Within r²SCAN+D4, Ho(IO3)3 (space group R-3) is found to have a heat of formation of -1.09 eV atom⁻¹. When Ho(IO3)3 (phase not stated) is measured, the formation enthalpy is -1381 kJ/mol (298.15 K).
Within r2SCAN, Ti3O4F4 (space group Cmmm) is found to have a calculated density of 3.26 g cm⁻³, a ΔE vs. competing phases of 60 meV/atom and a cohesive energy per atom of 6.07 eV atom⁻¹.
Within r2SCAN, potassium tetraoxorhenate(VII) (space group I41/amd) is found to have an ε_∞ of 2.35, a lowest optical phonon frequency at Γ of 21 cm^-1 and a highest optical phonon frequency for q → 0 including the nonanalytic term of 1009 cm^-1.
Within r2SCAN, MgTa3C4 (space group Pm-3m) is found to have a calculated density of 11.57 g cm⁻³, a ΔE vs. competing phases of 82 meV/atom, a cohesive energy per atom of 7.44 eV atom⁻¹ and a total density of states (TDOS) at E_F of 0.23 per eV per atom.
γ-PdCl2 (space group P21/c) was studied in r²SCAN+rVV10, where its m_e* equals 0.70 m_e.
MgSeS (space group P213) was studied in r²SCAN+rVV10, where its calculated energy band gap equals 2.36 eV.
NbTaB4 (space group Pmmm) (compare: mixture) was studied in PBEsol, where its V_0 (PBEsol) equals 9.06 Å³/atom and its E_f (PBEsol) equals -0.755 eV atom⁻¹.
Within r²SCAN+rVV10, TaRbOCl4 (space group Pmn21) is found to have a lowest optical phonon frequency at Γ of 33 cm^-1, a highest optical phonon frequency for q → 0 including the nonanalytic term of 782 cm^-1 and an average frequency ω_avg of the polar lattice vibrations of 157 cm^-1.
Within r2SCAN, Sb3S4Cl (space group P21) is found to have an ε_∞ of 9.37.
AlMoB MAB phase was studied in PBEsol, where its full-QHA α_V/3 at 300 K (PBEsol) equals 7.3 ppm/K and its PBEsol percentage of the other modes' thermal expansion cancelled at 300 K by phonons that stiffen on expansion equals 0.0 %. When it is measured, the linear thermal expansion coefficient is 9.5 10⁻⁶/K (polycrystal, 298 to 1573 K, push-rod dilatometry).
Within HSE06, HgCuSBr (space group Pmma) is found to have a calculated E_g (direct) of 1.95 eV.
Within r2SCAN, AlBaKF6 (space group P63mc) is found to have a heat of formation of -3.86 eV atom⁻¹.
Within r2SCAN, MoAg4Zn5 (space group P4/mmm) is found to have a calculated density of 9.27 g cm⁻³, a ΔE vs. competing phases of 68 meV/atom, a cohesive energy per atom of 2.43 eV atom⁻¹ and a total density of states (TDOS) at E_F of 0.27 per eV per atom.
Within isotropic Eliashberg theory in PBEsol, In3TlTe2 (space group P3m1) is found to have an isotropic Eliashberg T_c of 1.1 K.
WSi2P4 (space group P63/mmc) was studied in HSE06, where its calculated E_g (direct) equals 1.10 eV.
Within r2SCAN, osmium(IV) oxide (space group P42/mnm) is found to have a 555 nm reflectivity contrast between light polarizations of 2 points.
CsNdO2 (space group P63/mmc) was studied in HSE06 (remark: 4f levels left out), where its calculated E_g (direct) equals 4.27 eV.
cobalt diphosphide (space group Pnnm) was studied in r2SCAN, where its magnetization M equals 0.00 μ_B/atom.
Within HSE06, MnCsSb (space group P4/nmm) is found to have a calculated energy band gap of 1.40 eV.
Within r²SCAN+rVV10, thorium(IV) selenide (space group Pnma) is found to have a lowest optical phonon frequency at Γ of 41 cm^-1, a highest optical phonon frequency for q → 0 including the nonanalytic term of 231 cm^-1 and an average frequency ω_avg of the polar lattice vibrations of 99 cm^-1.
Within PBE, CrB-type calcium monosilicide is found to have a heat of formation of -0.54 eV atom⁻¹. As measured, it has a formation enthalpy of -99.21 kJ/mol (powder, 298 K, Knudsen effusion mass spectrometry and microbalance).
Within r2SCAN, GaPt (space group Pnma) is found to have a calculated density of 13.17 g cm⁻³, a ΔE vs. competing phases of -72 meV/atom, a cohesive energy per atom of 4.97 eV atom⁻¹ and a total density of states (TDOS) at E_F of 0.25 per eV per atom.
Within r2SCAN, HgK2I2F2 (space group I4/mmm) is found to have an ε_∞ (r2SCAN) of 3.43.
AgCsO (space group I4/mmm) (temperature: 300) was studied in Boltzmann equation in PET-MAD, on a structure that the potential relaxed and DFT didn't, where its off-diagonal fraction κ_OD/κ_L at 300 K (phonon Boltzmann transport, MLFF) equals 13 %, its relative contribution of four-phonon processes to the scattering of heat-carrying modes at 300 K, from the Boltzmann transport equation with a machine-learned potential equals 14 % and its phonon mean free path at which the normalized cumulative κ_L reaches 0.5 (BTE with an MLFF, T = 300 K) equals 11.7 nm.
AuK2Sb (space group Cmcm) was studied in r²SCAN+rVV10, where its calculated Kane energy at the minimum direct band gap equals 0.38 eV and its calculated absorption onset offset E_onset − E_g equals 0.42 eV.
Within HSE06, Na2AlBS4 (space group C2/c) is found to have a calculated E_g (direct) of 4.00 eV.
Sn2Cs3Br9 (space group P3m1) was studied in r2SCAN, where its atomic volume equals 37.9 Å³/atom.
Within r2SCAN, zircon-type thorium(IV) silicate is found to have an atomic volume of 13.5 Å³/atom. Measurements on it find a volume of 13.45 Å³/atom (diffraction).
zinc-blende GaP (space group F-43m) was studied in PBEsol, where its PBEsol temperature derivative of pressure at constant volume and 300 K equals 1.27 MPa/K and its absolute value of the mean linear thermal expansion coefficient at 300 K (PBEsol) equals 5.1 ppm/K.
Pt4NdB (space group P6/mmm) was studied in r²SCAN+rVV10, where its atomic volume equals 16.3 Å³/atom.
Within HSE06, SnSr3SeS3 (space group Cm) is found to have a heat of formation of -1.84 eV atom⁻¹.
PtIrRa4 (space group R-3m) was studied in r2SCAN, where its atomic volume equals 47.6 Å³/atom.